A neutral vacancy on the O sublattice (VO) (next to 2 In and 1 W) in tetragonal InGaWO6 (P-42_1m) (36 atoms per supercell) was studied in PBEsol, where its calculated widest DOS gap near the Fermi level E_F equals 1.006 eV and its calculated energy gap between occupied and unoccupied states equals 1.006 eV.

Y substituting for La in LaH2I (P-3m1) (5.56% Y) was studied in rVV10, where its calculated widest DOS gap near the Fermi level E_F equals 2.121 eV and its calculated energy gap between occupied and unoccupied states equals 2.121 eV.

When undoped MgSiN2 (Pna21) is measured, the band gap is 5.6 eV (X-ray emission and absorption). Within HISS, B substituting for Si in orthorhombic MgSiN2 (Pna21) (1 in 8) is found to have a calculated widest DOS gap near the Fermi level E_F of 4.743 eV, a calculated energy gap between occupied and unoccupied states of 1.242 eV, a cell spin magnetic moment of 1 Bohr magnetons and a maximum local spin moment of 0.459 Bohr magnetons.

Within HSE06, neutral Li in an interstitial position (Li_{i}) in rhombohedral BaLaNO (R3m) (28 atoms per supercell) is found to have a calculated widest DOS gap near the Fermi level E_F of 1.800 eV and a calculated energy gap between occupied and unoccupied states of 0.000 eV.

orthorhombic LaInO3 (Pnma) was studied in r2SCAN, where its calculated widest DOS gap near the Fermi level E_F equals 3.497 eV and its calculated energy gap between occupied and unoccupied states equals 3.497 eV.

Within HSE06, neutral interstitial P (P_{i}) in orthorhombic Ga3Al5P8 (Amm2) (32 atoms per supercell) is found to have a calculated widest DOS gap near the Fermi level E_F of 0.734 eV and a calculated energy gap between occupied and unoccupied states of 0.000 eV.

In the lab, LaNbO4 (monoclinic fergusonite, C2/c) shows a band gap of 4.35 eV (powder, UV-vis diffuse reflectance). Within DD-r2SCANH, LaNbO4 (I41/a) is found to have a calculated widest DOS gap near the Fermi level E_F of 6.715 eV and a calculated energy gap between occupied and unoccupied states of 6.715 eV.

Within M08-SO, N substituting for P (next to 3 Al and 1 In) in InAl3PAs3 (P3m1) (1 in 6) is found to have a calculated widest DOS gap near the Fermi level E_F of 2.913 eV and a calculated energy gap between occupied and unoccupied states of 2.913 eV.

Within HSE06, a Ge atom occupying an Al lattice site (GeAl) (site 1 of 3) in monoclinic GaAl2Sb3 (P2) (substitution level 1/8) is found to have a calculated widest DOS gap near the Fermi level E_F of 0.591 eV and a calculated energy gap between occupied and unoccupied states of 0.000 eV.

When undoped Ba2MgMoO6 (Fm-3m) is measured, the band gap is 2.7 eV (powder, diffuse reflectance). A Ca atom occupying a Mg lattice site (CaMg) in cubic Ba2MgMoO6 (Fm-3m) (substitution level 1/4) was studied in BLYP, where its calculated widest DOS gap near the Fermi level E_F equals 2.093 eV and its calculated energy gap between occupied and unoccupied states equals 2.093 eV.

Within HSE06, rhombohedral Ba3MoO6 (R-3) is found to have a calculated widest DOS gap near the Fermi level E_F of 3.840 eV and a calculated energy gap between occupied and unoccupied states of 3.840 eV.

As measured, undoped Li2MnSnSe4 (orthorhombic) has a band gap of 2.03 eV. A neutral vacancy on the Sn sublattice (VSn) in tetragonal Li2MnSnSe4 (I-4) (32 atoms per supercell) was studied in HSE06, where its calculated widest DOS gap near the Fermi level E_F equals 0.822 eV, its calculated energy gap between occupied and unoccupied states equals 0.470 eV, its cell spin magnetic moment equals 0.000 Bohr magnetons and its maximum local spin moment equals 4.348 Bohr magnetons.

Experimentally, undoped BP (F-43m) has a band gap of 2.0 eV (300 K). Within SCAN+rVV10, a Li atom occupying a B lattice site (LiB) in wurtzite BP (substitution level 1/24) is found to have a calculated widest DOS gap near the Fermi level E_F of 1.025 eV and a calculated energy gap between occupied and unoccupied states of 0.000 eV.

Within B1WC, a S atom occupying a Se lattice site (SSe) in c-Na3PSe4 (substitution level 1/16) is found to have a calculated widest DOS gap near the Fermi level E_F of 2.192 eV and a calculated energy gap between occupied and unoccupied states of 2.192 eV.

A neutral S antisite on the Pb site (SPb) (site 1 of 2) in monoclinic PbSnSSe (Cm) (36 atoms per supercell) was studied in HSE06, where its calculated widest DOS gap near the Fermi level E_F equals 0.611 eV and its calculated energy gap between occupied and unoccupied states equals 0.611 eV.

tetragonal Na3TaS4 (I-42m) was studied in DD-RSH-CAM, where its calculated widest DOS gap near the Fermi level E_F equals 5.135 eV and its calculated energy gap between occupied and unoccupied states equals 5.135 eV.

In the lab, Sr3NBi (Pm-3m) shows an optical gap of 0.89 eV (at an unstated temperature, by diffuse reflectance, on a powder). Within evGW@r2SCAN, a P atom occupying a N lattice site (PN) in hexagonal Sr3NBi (P6_3/mmc) (substitution level 1/6) is found to have a calculated widest DOS gap near the Fermi level E_F of 0.256 eV and a calculated energy gap between occupied and unoccupied states of 0.256 eV.

Within r2SCAN0, a neutral vacancy on the C sublattice (VC) (site 6 of 7) in monoclinic Si5C7 (Pm) (24 atoms per supercell) is found to have a calculated widest DOS gap near the Fermi level E_F of 1.118 eV and a calculated energy gap between occupied and unoccupied states of 1.118 eV.

rhombohedral WMoS3Te (R3m) was studied in HSE06+D3(BJ), where its calculated widest DOS gap near the Fermi level E_F equals 0.869 eV and its calculated energy gap between occupied and unoccupied states equals 0.869 eV.

trigonal In3Al3P4As2 (P3m1) was studied in DD-RSH-CAM, where its calculated widest DOS gap near the Fermi level E_F equals 1.791 eV and its calculated energy gap between occupied and unoccupied states equals 1.791 eV.

In experiments on undoped Cs2TeI6 (Fm-3m), the optical gap is 1.52 eV (optical). A Br atom occupying an I lattice site (BrI) in vacancy-ordered double perovskite Cs2TeI6 (substitution level 1/24) was studied in PBEsol, where its calculated widest DOS gap near the Fermi level E_F equals 1.135 eV and its calculated energy gap between occupied and unoccupied states equals 1.135 eV.

In experiments on GaTe (P63/mmc), the smallest direct gap is 1.45 eV (film, optical transmission). Within LDA, hexagonal GaTe (P6_3/mmc) is found to have a calculated widest DOS gap near the Fermi level E_F of 0.237 eV and a calculated energy gap between occupied and unoccupied states of 0.237 eV.

Experiment gives ZnTe (P63mc) a band gap of 2.3 eV (nanostructure, micro-photoluminescence of single nanowires at room temperature). Within HSE06, a P atom occupying a Zn lattice site (PZn) in wurtzite ZnTe (P6_3mc) (substitution level 1/18) is found to have a calculated widest DOS gap near the Fermi level E_F of 1.060 eV, a calculated energy gap between occupied and unoccupied states of 1.060 eV, a cell spin magnetic moment of 1 Bohr magnetons and a maximum local spin moment of 0.473 Bohr magnetons.

Within DD-r2SCANH, tetragonal NaBe4As3 (P4/mmm) is found to have a calculated widest DOS gap near the Fermi level E_F of 1.059 eV and a calculated energy gap between occupied and unoccupied states of 1.059 eV.